{"formula": "Li2SnWO6", "sg": "P4/m", "case": "at 10 GPa", "xc": "DFT (PBEsol)", "remark": "doubtful", "hole mass (harmonic mean over directions) [m_e]": 2.902}
{"formula": "monoclinic In₈N₅As₃", "sg": "Pm, No. 6", "xc": "PET-OMat-S (machine-learned potential)", "formation energy [eV/atom]": 0.08}
{"formula": "Ba2FeTaO6", "sg": "P4/mmm", "xc": "DFT (PBE)", "remark": "not the ground state", "net magnetic moment [μB/atom]": 0.41}
{"formula": "zinc-blende ZnS", "experimental value": "longitudinal speed of sound 5.36 km/s (sphalerite), transverse speed of sound 2.776 km/s (295 K, Voigt-Reuss-Hill average of measured elastic constants), Debye temperature 315 K (cubic, 300 K)", "xc": "MACE-MPA-0 (machine-learned potential)", "longitudinal speed of sound in a polycrystal [km/s]": 5.295, "transverse speed of sound in a polycrystal [km/s]": 2.783, "elastic Debye temperature [K]": 340.1}
{"formula": "tetragonal ordered Sn₀.₂Si₀.₃Ge₀.₅", "sg": "I-4m2, No. 119", "case": "under biaxial strain of -1.2% in the (001) plane", "xc": "rSCAN", "theoretical smallest direct gap [eV]": 0.360}
{"formula": "rhombohedral Sc₂CaSnO₆", "sg": "R3, No. 146", "xc": "DFT (PBE)", "volume [Å³/atom]": 12.8}
{"formula": "MgTe3", "sg": "P-421m", "case": "-1% biaxial strain in the (001) plane", "xc": "revPBE", "theoretical band gap [eV]": 0.55}
{"formula": "SnGe", "sg": "P63mc", "xc": "DFT-LDA", "density of states within about 0.2 eV of the Fermi level [states/eV per atom]": 0.047}
{"formula": "cubic Laves phase lanthanum dialuminide", "sg": "Fd-3m, No. 227", "experimental value": "density 4.74 g/cm³ (X-ray density), a = 8.145 Å (C15 Cu2Mg type)", "xc": "DFT (PBE)", "density [g/cm³]": 4.742, "mean distance to the nearest neighbour [Å]": 3.045, "lattice constant a [Å]": 8.145, "mean distance from the La site to its 16 nearest neighbours [Å]": 3.414}
{"formula": "trigonal Zn₅HgSe₆", "sg": "P3m1, No. 156", "xc": "DFT-LDA", "formation energy [eV/atom]": -0.58}
{"formula": "Sb", "sg": "Pm-3m", "case": "at 0.5 GPa", "xc": "DFT (PBE)", "elastic constant C44 [GPa]": 9.43}
{"formula": "2H-tungsten diselenide", "sg": "P6₃/mmc, No. 194", "case": "under uniaxial strain of +2% in the [1-100] direction", "experimental value": "unstrained WSe2 (2H, P63/mmc): smallest direct gap 1.73 eV", "xc": "DFT-LDA", "theoretical smallest direct gap [eV]": 1.439}
{"formula": "tetragonal ordered Mo₀.₅W₀.₅O₃", "sg": "P4mm, No. 99", "xc": "DFT (PBE)", "remark": "doubtful: the gap is so narrow that the bands may be inverted", "hole mass (harmonic mean over directions) [m_e]": 1.665}
{"formula": "monoclinic selenium", "sg": "C2/m, No. 12", "xc": "PBE+D3(BJ)", "energy relative to the P3121 structure [meV/atom]": 99.01}
{"formula": "SnSiO4", "sg": "Cmmm", "case": "on the lattice of SnGeO4", "xc": "DFT (PBE)", "remark": "doubtful", "lowest optical phonon at the zone centre (negative if imaginary) [cm⁻¹]": 169.4}
{"formula": "CdO", "case": "sheet, -1.2% biaxial strain in its plane", "xc": "DFT-LDA", "work function [eV]": 4.29}
{"formula": "cubic Ba2BiTaO6", "sg": "Fm-3m", "xc": "r2SCAN meta-GGA", "remark": "doubtful: it includes the strain energy of another functional's geometry", "formation energy [eV/atom]": -2.77}
{"formula": "orthorhombic sodium nitrite", "sg": "Imm2, No. 44", "experimental value": "optical gap 3.14 eV (single crystal, 298 K, approximate, optical absorption edge)", "xc": "PBE0@PBE", "theoretical band gap [eV]": 5.20}
{"formula": "AgCu4Al5", "sg": "C2/m", "case": "+3.6% uniaxial strain along [010]", "xc": "DFT (PBE)", "theoretical band gap [eV]": 0.00}
{"formula": "orthorhombic InSbPAs", "sg": "Pmm2, No. 25", "xc": "PET-OMAD-S (machine-learned potential)", "remark": "without LO-TO splitting", "highest zone-center phonon frequency [cm-1]": 180}
{"formula": "TiGeO4", "sg": "P-421m", "case": "-0.75% biaxial strain in the (001) plane", "xc": "CHGNet 0.3.0+D3(BJ) (machine-learned potential)", "volume [Å³/atom]": 10.0}
{"formula": "monoclinic Ta₃Ti₂C₅", "sg": "C2/m, No. 12", "xc": "r2SCAN meta-GGA", "theoretical band gap [eV]": 0.00}
{"formula": "orthorhombic ordered Sc₀.₈Ga₀.₂N", "sg": "Immm, No. 71", "case": "cell parameters taken from Sc₄InN₅", "xc": "r2SCAN+rVV10", "hole mass (harmonic mean over directions) [m_e]": 0.414}
{"formula": "BiSbTe₃", "case": "2D sheet, both in-plane lattice constants changed by +0.8%", "xc": "DFT (PBEsol)", "mean distance to the nearest neighbour [Å]": 3.046, "height between the outermost atoms [Å]": 7.370, "shortest distance from Bi to its first shell of neighbours [Å]": 3.043, "longest distance from Bi to its first shell of neighbours [Å]": 3.229}
{"formula": "Pt2ZrTiS8", "case": "sheet, on the lattice of Hf2ZrTiS8", "xc": "HSEsol", "electron affinity [eV]": 5.36}
{"formula": "monoclinic ordered Zr₀.₂₅Ti₀.₇₅O₂", "sg": "P2/m, No. 10", "xc": "DFT (PBE)", "formation energy [eV/atom]": -3.08}
{"formula": "monoclinic YGa₂AlN₄", "sg": "Pm, No. 6", "xc": "DFT-LDA", "theoretical smallest direct gap [eV]": 1.948}
{"formula": "monoclinic Si₂CO₆", "sg": "C2, No. 5", "case": "at 10 gigapascals", "xc": "DFT (PBEsol)", "volume [Å³/atom]": 9.4}
{"formula": "hexagonal TaVN₂", "sg": "P-6m2, No. 187", "case": "ε_biax = +2% in the (0001) plane, all other strains zero", "xc": "PET-OMAD-S (machine-learned potential)", "remark": "without LO-TO splitting", "highest zone-center phonon frequency [cm-1]": 618}
{"formula": "orthorhombic Sb₃Al₃P₅As", "sg": "Pmm2, No. 25", "xc": "WC", "density of states within about 0.4 eV of the Fermi level [states/eV per atom]": 0.367}
{"formula": "ScCu2AlO4", "sg": "P-3m1", "xc": "r2SCAN meta-GGA", "remark": "without LO-TO splitting", "highest zone-center phonon frequency [cm-1]": 771}
{"formula": "Ag2CuSn", "sg": "Pm", "xc": "MACE-MPA-0 (machine-learned potential)", "remark": "without LO-TO splitting", "highest zone-center phonon frequency [cm-1]": 152}